DFT results

crystal; symmetry; system; method; remark; V/N [Å³/atom]; observed
gallium aluminum arsenide Ga2AlAs3; I-4m2; -; PET-OMAD-S (machine-learned potential); -; 23; -
silver gold cobalt oxide Ag2AuCoO4; Pm; -; r2SCANh; doubtful: it relaxed to a cell whose proportions differ from the given one's by over 8%; 14; -
zinc gallium aluminum oxide Zn3GaAlO6; R3m; -; r²SCAN; -; 11; -
HfZr3CN2; Imm2; -; MACE-MPA-0 (machine-learned potential); -; 14; -
indium(III) sulfide (In2S3); Imm2; -1% uniaxial strain parallel to [100]; GGA-PBEsol; -; 25; unstrained In2S3 (R-3c): volume 21.83 Å³/atom (diffraction)
β-tin; -; +2.4% isotropic strain within the (100) plane; MS1; -; 27; unstrained Sn (I41/amd): volume 27.06 Å³/atom (298 K, diffraction)
cobalt aluminum silicide Co2Al2Si; C2/m; -; PET-OMat-S (machine-learned potential); -; 13; -
gold indium sulfide AuInS2; R-3m; -; GGA-PBEsol; -; 23; -
inverse perovskite OPbSr3; -; -2% isotropic strain within the (110) plane; vdW-DF2; -; 29; unstrained OPbSr3 (Pm-3m): volume 27.32 Å³/atom (diffraction)
Ba2MgO6Se; Fm-3m; -; PBEsol+D3(BJ); -; 12; -
lead(IV) sulfide (PbS2); I4/mcm; +3.6% uniaxial strain parallel to [100]; r2SCANh; -; 24; -
AlB2N3; I-4m2; -; MACE-MPA-0 (machine-learned potential); -; 7; -
Hf-Rh-Co compound HfRhCo4; F-43m; -; r²SCAN; -; 13; -
Sc5Co4Ni; P4/mmm; +1.6% uniaxial strain along [100]; r²SCAN; -; 16; -
CdHg5S4Te2; P3m1; -; WC; -; 29; -
Ir-Co-Al compound IrCoAl2; Fm-3m; -; MS1; -; 12; -